At the LDA level, ordered W₀.₅Mo₀.₅S₀.₇₅Se₁.₂₅ in Pm (+2.4% equibiaxial strain in (001), other strain components zero) shows a computed direct gap Eg,dir of 1.202 eV. At the r2SCAN level, TiTa₂Nb₃N₆ in P3m1 (-0.8% isotropic strain within the (0001) plane) shows a D(E) averaged from about 0.4 eV below to about 0.4 eV above EF of 0.277 states/eV per atom, a strain-induced change in total energy of 3.494 meV per atom and an avg. in-plane stress (+ = tension) of -6.330 GPa. At the HSE06@PBE level, B6P in R-3m shows a computed direct gap Eg,dir of 3.483 eV. At the PBEsol level, wurtzite AlSb (-0.75% isotropic strain within the (10-10) plane) (remark: doubtful) shows an ε(0) of 12.9. Experiment gives unstrained AlSb (F-43m) a static permittivity of 12.04. According to PBEsol, ordered Ta₀.₅Nb₀.₅P in P3m1 has a crystallographic density Dx of 7.433 g/cm3, a nearest-neighbor distance averaged over all atoms of 2.400 Å, an a-axis lattice constant of 3.348 Å, a c lattice constant of 7.730 Å and a mean bond length between the P site and its 4 nearest neighbours of 2.419 Å. At the GW (G₀W₀@PBE) level, MgBrI in P3m1 shows a computed direct gap Eg,dir of 4.863 eV. According to PBE, HfZr3O8 in R-3m (at 7.5 GPa) has an a-axis lattice constant of 3.578 Å, a c lattice constant of 35.06 Å, a crystallographic density Dx of 7.435 g/cm3, a nearest-neighbor distance averaged over all atoms of 2.188 Å, a shortest Zr–neighbor distance in the first coordination shell of 2.192 Å and a maximum first-shell bond length around zirconium of 2.196 Å. According to PBE, V₃Co₃C in Fd-3m has an a-axis lattice constant of 10.69 Å. According to MACE-MPA-0 (machine-learned potential), PtPd2NiSi4 in Pm has a lowest zone-center optical phonon frequency (negative if imaginary) of 68.83 cm⁻¹. According to PBE0@PBE, double perovskite Ba₂MgWO₆ has a computed direct gap Eg,dir of 5.349 eV. According to PBEsol, ordered NiGe₀.₅Si₀.₅ in Pmn2₁ (ε_[001] = -0.75%, uniaxial) has a D(E) averaged from about 0.2 eV below to about 0.2 eV above EF of 0.281 states/eV per atom, a strain-induced change in total energy of 0.223 meV per atom and a uniaxial stress σ (positive in tension) of -0.913 GPa. According to PBEsol, ZrMoN2 in P-6m2 has an a-axis lattice constant of 3.623 Å, a c lattice constant of 4.419 Å, a crystallographic density Dx of 7.111 g/cm3, a nearest-neighbor distance averaged over all atoms of 2.092 Å, a shortest N–neighbor distance in the first coordination shell of 2.092 Å and a maximum first-shell bond length around nitrogen of 2.210 Å. At the revTPSS level, W₂C in Pbcn shows a cell volume per atom of 12.3 Å³ per atom. According to MACE-MPA-0 (machine-learned potential), TiAlCo4 in F-43m has a lowest zone-center optical phonon frequency (negative if imaginary) of 46.80 cm⁻¹. According to LDA, a sheet of FePS4 has an E_vac − E_CBM of 5.16 eV. According to PET-OMAD-S (machine-learned potential), GaYN2 in P3m1 has a lowest zone-center optical phonon frequency (negative if imaginary) of 25.65 cm⁻¹. According to AM05, MgCNi3 in Pm-3m has a D(E) averaged from about 0.2 eV below to about 0.2 eV above EF of 0.894 states/eV per atom. At the r2SCAN level, wurtzite GaP in P6₃mc (+0.75% isotropic strain within the (0001) plane) shows an ε(0) of 11.2. When unstrained GaP (zincblende, F-43m) is measured, the static permittivity is 11.1 (298 K). At the PBEsol level, Bi₂O₂Se in I4/mmm shows a cell volume per atom of 18.2 Å³ per atom. When it is measured, the volume is 18.49 Å³/atom (diffraction). At the r2SCAN level, TaAl₂ in Fm-3m shows a D(E) averaged from about 0.2 eV below to about 0.2 eV above EF of 0.950 states/eV per atom and an average vF of 3.822 10⁵ m/s. At the PBE level, TmNi3Al2 in P6/mmm shows an a-axis lattice constant of 8.855 Å and a c lattice constant of 3.910 Å. At the PBEsol level, Ta₂SiS in Amm2 shows a formation energy of -0.23 eV atom⁻¹. According to PET-OMAD-S (machine-learned potential), Ag5FCl4 in I4/mmm (+1% biaxial strain in the (100) plane) has a cell volume per atom of 20.5 Å³ per atom. According to r2SCAN, ScAlBN₃ in P3m1 has a lowest zone-center optical phonon frequency (negative if imaginary) of -76.60 cm⁻¹ and an average electronic part of the relative permittivity of 5.649.